Calculated properties

compound, space group, system, theory, remark, result, experimental value
ordered AgAuSe₀.₇₅S₀.₂₅, Cm, -, optB86b-vdW, doubtful: it includes the strain energy of another functional's geometry, energy of mixing from AgAuS and AgAuSe in the P21/m structure 4.408 meV/atom, -
GaAuMn, P6₃/mmc, -, PBEsol+DMFT, -, computed band gap 0.0 eV, -
scandium(III) selenide, Immm, -, DFT-LDA, -, computed band gap 0.5 eV, Sc2Se3 (Fddd): band gap 2.13 eV
GaZrSi, P6̄m2, -, HSE, -, volume 17 Å³/atom, -
GaAuMg₂Se₄, I4̄2m, -, PET-OMat-S+D3(BJ) (machine-learned potential), without LO-TO splitting, highest zone-center phonon frequency 292 cm-1, -
hexagonal tungsten disilicide, -, +1.6% axial strain along [112̄0] at fixed cross-section, N12, -, "energy relative to the unstrained cell 4.217 meV/atom; uniaxial stress, positive in tension 6.580 GPa", -
BaSrPtGe, R3m, -, MACE-MPA-0 (machine-learned potential), -, formation energy -0.7 eV/atom, -
Sc₄NS₃, Cmmm, -, TM, -, volume 16 Å³/atom, -
ZnCd₂SeSTe, C2, -, r²SCAN, -, hole mass (harmonic mean over directions) 0.267 m_e; highest zone-centre vibration of the computed cell 275.3 cm⁻¹; energy of mixing from Cd2ZnS2Te and Cd2ZnSe2Te in the Imm2 structure 0.252 meV/atom, -
tungsten dioxide, R3m, -, DFT-LDA, -, volume 11 Å³/atom, WO2 (P21/c): volume 11.09 Å³/atom (diffraction)
Fe₄Cr, I4/mmm, -, GGA-PBEsol, -, net magnetic moment 1.6 μB/atom, -
LiYI4, P2/m, -, HSE06+D3, -, lattice constant a 7.529 Å; lattice constant b 4.325 Å; lattice constant c 7.422 Å; density 4.356 g/cm³; mean distance to the nearest neighbour 2.999 Å; mean distance from Y to its 6 nearest neighbours 3.024 Å, -
Ga₅InP₃Sb₃, P3m1, -3% (112̄0) biaxial strain, PET-MAD-S 1.6 (machine-learned potential), -, "energy relative to the unstrained cell 18.03 meV/atom; mean in-plane stress, positive in tension -3.872 GPa", -
AlMo₂, Fmmm, -, GGA-PBEsol, -, bulk modulus 210 GPa, -
Ti5VC3N3, P3m1, -, GGA-PBEsol, -, bulk modulus 292 GPa, -
Ni2AuSn, I4/mmm, -, GGA-PBEsol, -, computed band gap 0.0 eV, -